Calculated properties

ZrWC2, (11-20) film, about 9 Å thick (on the ordered crystal's own axes), with Nb for the outermost W by r2SCAN meta-GGA => calculated bandgap 0.0 eV
MoGeSi in I4mm, #107, neutral Ge vacancy (V_Ge), 27-atom cell, from the pure elements by optB88-vdW (remark: doubtful: it includes the strain energy of another functional's geometry) => ΔEf 1.9 eV
Hg2Zn3S4Se in Imm2, (010) surface, 5.9 Å film by GGA-PBEsol => IP 5.4 eV
CsCl-type SiCo in Pm-3m, #221, Pt-on-Co substitution (Pt_Co), 1 in 16 by r2SCAN meta-GGA (remark: doubtful) => average DOS within approximately ±0.4 eV of the Fermi level 0.377 states/eV per atom, spin polarisation near the Fermi level -43.97 %, net μ_spin per cell 14.2 μ_B
3C-silicon carbide by DFT-LDA => VRH shear modulus G 192.0 GPa, Young's modulus (Voigt–Reuss–Hill average) 449.5 GPa, stiffness matrix element C11 399.7 GPa, stiffness matrix element C12 141.3 GPa, stiffness matrix element C44 250.4 GPa, VRH Poisson's ratio 0.171; vs expt.: shear modulus = 192 GPa (zinc blende (3C, beta), quoted earlier experiment), Young's modulus = 460 GPa (β, single crystal, nanoindentation), C11 = 395 GPa (3C, single crystal), C12 = 142 GPa (cubic), C44 = 256 GPa (β, single crystal, 298 K), Poisson's ratio = 0.21 (β, ceramic)
tungsten sulfoselenide (WSeS) in P-6m2, #187, neutral Se-on-W antisite defect (Se_W) (next to 6 Se), 24-atom cell by HSE06 hybrid DFT => calculated maximum bandgap in the neighbourhood of the Fermi energy 0.384 eV, calculated energy gap between occupied and unoccupied states 0.000 eV; vs expt.: WSeS (P3m1): optical gap = 1.9 eV (film, 1 layer, 0 K, photoluminescence)
Mg2GeHfO6 in R3, #146, Ga-on-Hf substitution (Ga_Hf), 1 in 4 by r2SCAN meta-GGA (remark: doubtful) => substitution energy E_sub 7.1 eV
ordered Sc0.4In0.2Al0.4N in R-3m, #166, Zr-on-Sc substitution (Zr_Sc), 25% Zr by GGA-PBE (remark: doubtful) => net μ_spin per cell 0.225 μ_B, largest local spin magnetic moment μ_spin 0.099 μ_B
rock salt nickel monoxide, neutral Ni vacancy (V_Ni), 32-atom cell by GGA-PBEsol => average outward displacement of the defect's nearest neighbors 0.176 Å, largest atomic shift in the host crystal 0.176 Å
CuAu-type MgIn, (110)-oriented surface, 6.9 Å film by DFT-LDA => average DOS within approximately ±0.2 eV of the Fermi level 0.526 states/eV per atom
Ru2Co3Si5 in P4/mmm, #123 by GGA-PBE => average DOS within approximately ±0.4 eV of the Fermi level 0.531 states/eV per atom
rhombohedral antimony by PW91 => atomic volume 33 Å3/atom; vs expt.: volume = 29.99 Å³/atom (78 K, diffraction)